Formula & Space group & Case & Method & Remark & Result & observed \\
\hline
Cs$_{2}$AgSbCl$_{6}$ double perovskite & Fm$\bar{3}$m, #225 & at 6 GPa & MS2 & - & hole effective mass (harmonic mean over directions) 0.311 mₑ & - \\
fluorite-type AuGa$_{2}$ & - & -1.5% (001) biaxial strain & DFT-PBEsol & - & e-ph resistivity at 300 K (I ∥ ab) 9.666 μΩ-cm; ρ$_{c}$ (phonon-limited, 300 K) 8.896 μΩ-cm; electron-phonon coupling constant λ 0.513; electron mean free path at 300 K 11.71 nm & unstrained AuGa2 (Fm-3m): resistivity 13 μΩ cm (295 K, quoted from Jan et al.); unstrained AuGa2 (fluorite, Fm-3m): electron–phonon coupling constant 0.442 (single crystal, by McMillan's formula, from measured Tc, assuming mu* = 0.1) \\
hexagonal La$_{2}$O$_{2}$S & P$\bar{3}$m1, #164 & +0.8% (0001) biaxial strain & DFT-PBEsol & - & CBM effective mass 0.92 mₑ & - \\
B2 ZrRu & Pm$\bar{3}$m, #221 & - & DFT-PBEsol & - & volume 16.9 Å³/atom & volume 17.21 Å³/atom (diffraction) \\
hexagonal CdPt & P$\bar{6}$m2, #187 & - & DFT-PBEsol & - & bulk modulus B$_{0}$ 167 GPa & - \\
cubic Ti$_{3}$CdN & Pm$\bar{3}$m, #221 & - & DFT-PBEsol & - & volume 14.1 Å³/atom & - \\
Zn2SeTe & P-4m2 & - & DFT-PBEsol & - & CBM effective mass 0.09 mₑ & - \\
hexagonal close-packed Pb & - & - & DFT-PBEsol & - & volume 29.8 Å³/atom & volume 29.31 Å³/atom (diffraction) \\
trigonal InGaAlP$_{3}$ & P3m1, #156 & - & r²SCAN+D3(BJ) & - & ΔH$_{f}$ -0.51 eV/atom & - \\
orthorhombic NaNO$_{2}$ & Imm2, #44 & +0.5% (010) biaxial strain & DFT (LDA) & doubtful & hole effective mass (harmonic mean over directions) 8.117 mₑ & - \\
HfTi3C4 & P4/mmm & - & DFT-r2SCAN & - & electronic DOS in a window of about ±0.2 eV centered on the Fermi energy 0.137 states/eV per atom; isotropic shear modulus μ (Hill approximation) 190.0 GPa; modulus of elasticity (Hill average) 455.7 GPa; elastic tensor component C$_{11}$ 502.4 GPa; elastic tensor component C$_{12}$ 132.7 GPa; elastic tensor component C$_{13}$ 118.6 GPa & - \\
tetragonal TaNbP$_{2}$ & P4/mmm, #123 & - & DFT (LDA) & - & electronic DOS in a window of about ±0.2 eV centered on the Fermi energy 0.678 states/eV per atom & - \\
orthorhombic TaW$_{3}$ & Cmmm, #65 & - & PET-OMAD-S (machine-learned potential) & - & isotropic shear modulus μ (Hill approximation) 97.64 GPa; modulus of elasticity (Hill average) 260.6 GPa; Hill-averaged Poisson ratio 0.334; longitudinal acoustic velocity (polycrystalline average) 4.561 km s⁻¹; speed of sound (shear waves, polycrystal) 2.275 km s⁻¹; θ$_{D}$ from elastic constants 300.9 K & - \\
tetragonal InAl$_{2}$P$_{2}$As & I$\bar{4}$m2, #119 & - & DFT-PBE & - & volume 23.5 Å³/atom & - \\
Rb & Im-3m & +0.8% biaxial strain in the (111) plane & DFT-r2SCAN & - & ρλ figure of merit for basal-plane transport 26.68 10⁻¹⁶ Ω m²; bulk resistivity × MFP, c direction 26.81 10⁻¹⁶ Ω m²; E$_{strain}$ 0.188 meV per atom; average of the two in-plane principal stresses (tension taken as positive) 0.041 GPa & - \\
δ-AuSn & P63/mmc & at 2 GPa & DFT-PBEsol & - & e-ph resistivity at 300 K (I ∥ ab) 9.642 μΩ-cm; ρ$_{c}$ (phonon-limited, 300 K) 13.33 μΩ-cm; electron-phonon coupling constant λ 0.477; electron mean free path at 300 K 10.71 nm & AuSn (P63/mmc) at ambient pressure: resistivity 8 μΩ cm (298 K) \\
tetragonal Ni$_{2}$Si & I4/mmm, #139 & - & DFT-PBE & - & electronic DOS in a window of about ±0.2 eV centered on the Fermi energy 0.454 states/eV per atom; average band velocity magnitude at E$_{F}$ 5.984 10⁵ m/s & - \\
wurtzite ZnS & - & at 7.5 GPa & DFT-PBEsol & - & relative volume change -7.690 % & - \\
tetragonal InGa$_{3}$P$_{4}$ & P$\bar{4}$m2, #115 & - & PET-OMAD-S (machine-learned potential) & - & bulk modulus B$_{0}$ 74 GPa & - \\
cubic InB$_{3}$P$_{4}$ & P$\bar{4}$3m, #215 & - & DFT-HSE06 & - & calculated E$_{g}$ 0.53 eV & - \\
hexagonal ZrMoC$_{2}$ & P$\bar{6}$m2, #187 & - & DFT-PBEsol & - & ρλ figure of merit for basal-plane transport 37.31 10⁻¹⁶ Ω m²; bulk resistivity × MFP, c direction 16.56 10⁻¹⁶ Ω m² & - \\
RbBiS2 & R-3m & - & DFT-PBEsol & - & elastic tensor component C$_{33}$ 68.89 GPa; elastic tensor component C$_{44}$ 26.71 GPa; Hill-averaged Poisson ratio 0.261; longitudinal acoustic velocity (polycrystalline average) 3.710 km s⁻¹; speed of sound (shear waves, polycrystal) 2.110 km s⁻¹; θ$_{D}$ from elastic constants 229.9 K & - \\
A7 Sb & - & +1% uniaxial deformation along [1$\bar{1}$00] & DFT-PBEsol & - & volume 29.9 Å³/atom & unstrained Sb (R-3m): volume 30.21 Å³/atom (299 K, diffraction) \\
HfWMoC3 & P3m1 & - & PET-OMAD-S (machine-learned potential) & - & isotropic shear modulus μ (Hill approximation) 144.2 GPa; modulus of elasticity (Hill average) 371.0 GPa; elastic tensor component C$_{11}$ 456.9 GPa; elastic tensor component C$_{12}$ 168.7 GPa; elastic tensor component C$_{13}$ 229.4 GPa; elastic tensor component C$_{33}$ 440.5 GPa & - \\